Computed values

At the HSE06 hybrid DFT level, tetragonal Cd4TeSe2S (space group I-42m) shows a calculated energy band gap of 1.56 eV.

At the HSE06 hybrid DFT level, calcite-type iron borate (space group R-3c) shows a calculated energy band gap of 3.69 eV.

According to HSE06 hybrid DFT, tetragonal La2CaTe4 (space group I-42d) has a calculated energy band gap of 1.84 eV.

According to r2SCAN meta-GGA, Ba2SrWO6 (space group Fm-3m) has a calculated energy band gap of 3.26 eV.

According to HSE06 hybrid DFT, rhombohedral SiPo (space group R3m) has a calculated energy band gap of 0.00 eV.

According to HSE06 hybrid DFT, KYBeF6 (space group P21/m) has a calculated energy band gap of 9.84 eV.

At the HSE06 hybrid DFT level, Ca5Si2N6 (space group C2/c) shows a calculated energy band gap of 3.34 eV.

When BaAl(BO3)F2 (P-62c) is measured, the optical gap is 7.52 eV (UV absorption edge). At the r2SCAN meta-GGA level, hexagonal BABF (BaAl(BO3)F2) (space group P6_3/m) shows a calculated energy band gap of 7.21 eV.

According to HSE06 hybrid DFT, trigonal MnZnS2 (space group P3m1) has a calculated energy band gap of 3.29 eV.

In the lab, Li2TeS3 (P21/c) shows a band gap of 1.95 eV (powder, diffuse reflectance). At the HSE06 hybrid DFT level, monoclinic Li2TeS3 (space group P2_1/c) shows a calculated energy band gap of 1.80 eV.

According to G0W0 with spin-orbit coupling, cubic lead zirconate (space group Pm-3m) has a calculated energy band gap of 3.26 eV.

According to G0W0 with spin-orbit coupling, monoclinic Bi5LaO9 (space group Cm) has a calculated energy band gap of 2.14 eV.

At the HSE06 hybrid DFT level, rhombohedral sodium metaborate (NaBO2) (space group R-3c) shows a calculated energy band gap of 6.04 eV.

According to HSE06 hybrid DFT, tetragonal SnMg2SiP4 (space group I-4) has a calculated energy band gap of 2.34 eV.

At the HSE06+D3 level, tetragonal CrO5P (space group P4/n) shows a calculated energy band gap of 3.58 eV.

At the HSE06 hybrid DFT level, triclinic Fe4Ba4O11 (space group P1) shows a calculated energy band gap of 1.84 eV.